First-principles data

r2SCAN predicts that FePd2Te2 in Ibam has a magnetic moment per atom of 0.58 Bohr magnetons per atom.

r2SCAN+rVV10 predicts that TlNbSe$_3$ in No. 186 has a volume of 26.9 Å³ per atom.

r2SCAN gives LiFe$_4$P in No. 97 a volume of 11.3 Å³ per atom.

r2SCAN predicts that PuNi3-type GdFe$_3$ has a density ρ of 8.45 g/cm³, an E$_{hull}$ (compound itself excluded from the hull) of -6 meV atom⁻¹, an E$_{coh}$ per atom of 4.51 eV/atom and a total density of states (TDOS) at E$_F$ of 0.69 per eV per atom.

HSEsol predicts that Li2CdSiS4 in I-42m has a theoretical energy band gap of 3.73 eV. In the lab, Li2CdSiS4 (Pmn21) shows a band gap of 3.76 eV.

r2SCAN gives C49 HfGe$_2$ a bulk modulus B$_0$ of 122 GPa.

r2SCAN predicts that SrZn$_2$ in No. 129 has a density ρ of 4.89 g/cm³, an E$_{hull}$ (compound itself excluded from the hull) of 21 meV atom⁻¹, an E$_{coh}$ per atom of 1.80 eV/atom and a total density of states (TDOS) at E$_F$ of 0.66 per eV per atom.

r2SCAN+U predicts that Cr2TiNbO8 in Imm2 has a volume of 10.4 Å³ per atom.

r2SCAN gives HfMoIr$_6$ in No. 225 a formation energy from the elements of -0.60 eV/atom.

HSE06 predicts that β-Ag$_2$Te has a formation energy from the elements of -0.16 eV/atom. Experiment gives it a formation enthalpy of -37.2 kJ/mol, or -0.129 eV/atom (298 K).

PBE predicts that ZrAuIn in F-43m has a formation energy from the elements of -0.49 eV/atom.

PBE predicts that Ag$_2$NdO$_4$ in No. 88 has a density ρ of 7.32 g/cm³, an E$_{hull}$ (compound itself excluded from the hull) of -18 meV atom⁻¹ and a total density of states (TDOS) at E$_F$ of 0.57 per eV per atom.

optB86b-vdW gives HgSnF7 in P1 a volume of 15.2 Å³ per atom.

r2SCAN predicts that La$_4$NiPtSb$_4$ in No. 187 has a density ρ of 7.47 g/cm³, an E$_{hull}$ (compound itself excluded from the hull) of 33 meV atom⁻¹, an E$_{coh}$ per atom of 4.91 eV/atom and a total density of states (TDOS) at E$_F$ of 0.12 per eV per atom.

r2SCAN predicts that NaAg$_2$PO$_4$ in No. 121 has a volume of 13.9 Å³ per atom.

r2SCAN gives Heusler Ni$_2$HfAl in No. 225 a density ρ of 9.72 g/cm³, an E$_{hull}$ (compound itself excluded from the hull) of -20 meV atom⁻¹, an E$_{coh}$ per atom of 5.45 eV/atom and a total density of states (TDOS) at E$_F$ of 0.67 per eV per atom.

HSE06 gives ZrVF$_6$ in No. 225 a volume of 17.0 Å³ per atom. When ZrVF6 (Fm-3m) is measured, the volume is 16.74 Å³/atom (diffraction).

r2SCAN+U predicts that Sr$_2$CoO$_3$Cl in No. 13 has a density ρ of 4.80 g/cm³ and an E$_{hull}$ (compound itself excluded from the hull) of -32 meV atom⁻¹.

r2SCAN gives Cs$_2$Sc$_2$Sn$_3$O$_{10}$ in No. 12 a formation energy from the elements of -2.43 eV/atom.

r2SCAN+U gives SrNi$_4$O$_8$ in No. 166 a theoretical minimum vertical gap between the valence and conduction bands of 0.52 eV.

r2SCAN predicts that TiRhGa in No. 194 has a volume of 14.7 Å³ per atom.

r2SCAN predicts that KHF$_2$ in No. 36 has a volume of 13.5 Å³ per atom. In the lab, KHF2 (I4/mcm) shows a volume of 13.68 Å³/atom (diffraction).

r2SCAN+D4 predicts that PH4Cl5 in Cm has a volume of 22.5 Å³ per atom.

r2SCAN+U predicts that BaCoSiO$_4$ in No. 146 has a highest magnetic moment on any atom of 2.50 μB, a magnetization of 0.00 T and an energy advantage of parallel spin alignment over the best alternative arrangement of -1 meV per magnetic atom.

PBE predicts that MgSn$_7$ in No. 139 has a volume of 27.2 Å³ per atom.

r2SCAN predicts that KAgF$_6$ in No. 148 has a volume of 14.4 Å³ per atom.

r2SCAN+rVV10 gives K$_5$As$_2$ in No. 166 a volume of 34.8 Å³ per atom.

r2SCAN gives LiScAgSi2 in I-4m2 a density ρ of 4.36 g/cm³, an E$_{hull}$ (compound itself excluded from the hull) of 43 meV atom⁻¹, an E$_{coh}$ per atom of 3.97 eV/atom and a total density of states (TDOS) at E$_F$ of 0.24 per eV per atom.

r2SCAN predicts that Mn$_4$Bi$_3$Sb in No. 194 has a volume of 23.7 Å³ per atom.

HSE06 predicts that BaZnOTe in Cmcm has a formation energy from the elements of -1.69 eV/atom.

HSE06 gives CsTlO in No. 12 a theoretical minimum vertical gap between the valence and conduction bands of 2.57 eV.

r2SCAN+rVV10 predicts that TlCuZn$_2$Te$_4$ in No. 121 has a volume of 29.4 Å³ per atom.